compound & space group & system & theory & remark & result & expt. \\
\hline
barium antimonide (Ba2Sb) & Fm-3m, cubic & - & DFT-PBEsol & without LO-TO splitting & highest zone-center phonon frequency 108 cm-1 & - \\
RbNaTeCl6 & P312, trigonal & - & DFT-PBEsol & - & calculated smallest direct gap 3.187 eV & - \\
La2Zn2AsSbO2 & P4mm & +1.6% biaxial strain in the (001) plane & GAM & - & energy relative to the unstrained cell 3.344 meV/atom; mean in-plane stress, positive in tension 1.863 GPa & - \\
27R-SiC & R3m & +3% uniaxial strain along [1-100] & DFT-HSE06 & without LO-TO splitting & highest zone-center phonon frequency 968 cm-1 & unstrained SiC (3C (zinc blende), F-43m): highest zone-centre phonon 797.5 cm⁻¹ (292 K, FTIR reflectance) \\
Lu2PdAl6 intermetallic & P-3m1, trigonal & - & DFT-HSE06 & - & density of states within about 0.2 eV of the Fermi level 0.365 states/eV per atom & - \\
TiRuAl2 intermetallic & P4/mmm, tetragonal & - & DFT-PBEsol & - & elastic constant C13 115.2 GPa; elastic constant C33 188.4 GPa; elastic constant C44 110.6 GPa; Poisson's ratio (Hill average) 0.260; longitudinal speed of sound in a polycrystal 6.774 km/s; transverse speed of sound in a polycrystal 3.859 km/s & - \\
platinum gallium silicide (Pt4GaSi) & P4/mmm, tetragonal & - & DFT-PBEsol & - & formation energy -0.65 eV/atom & - \\
Ti2Al2CN & Imm2 & - & DFT-r2SCAN & - & calculated band gap 0.00 eV & - \\